Calculated properties

## ScAsS$_{3}$ [R$\bar{3}$]
vdW-DF-cx results
net spin moment: 0.00 μ_B/atom

## VCuSr$_{3}$N$_{3}$ [P$\bar{3}$]
DFT-HSE06 results
calculated energy gap: 0.00 eV

## Zn$_{4}$B$_{6}$O$_{13}$ [I$\bar{4}$3m], temperature: 300
Boltzmann equation in PET-MAD, on a structure that the potential relaxed and DFT didn't results
coherence fraction κ$_{C}$/κ$_{L}$ at 300 K (MLIP, BTE): 2.10 %
4ph share of the total scattering rate of heat-carrying phonons at 300 K (phonon BTE with an ML potential): 2.0 %
mean free path above which phonons carry half of the heat at 300 K (Boltzmann transport, machine-learned potential): 171.1 nm
a-axis lattice thermal conductivity at 300 K (BTE, machine-learned potential): 28.81 W m-1 K-1
lattice contribution to the thermal conductivity along b at 300 K (Boltzmann transport, ML interatomic potential): 28.81 W m-1 K-1
lattice contribution to the c-axis thermal conductivity at 300 K from Boltzmann transport theory with a machine learning potential (MLP): 28.81 W m-1 K-1
lab value: thermal conductivity = 30 W/(m K) (298 K)

## Al3Ge [P2/c], no spin
DFT-r2SCAN results
E$_{form}$: 0.13 eV atom⁻¹

## CuLiGe$_{2}$Te$_{3}$ [Cm]
HSE06, of the electrons alone, at long wavelengths results
linear birefringence: 0.734
refractive index: 4.265

## BeMg$_{2}$N$_{2}$ [I4/mmm]
DFT-r2SCAN results
bulk modulus B: 99 GPa

## BiGeTe$_{2}$ [R$\bar{3}$m]
r²SCAN+rVV10 results
E$_{form}$: -0.02 eV atom⁻¹

## Au$_{6}$MgY$_{2}$(110) surface [I4/mmm]
DFT-r2SCAN results
work function: 3.86 eV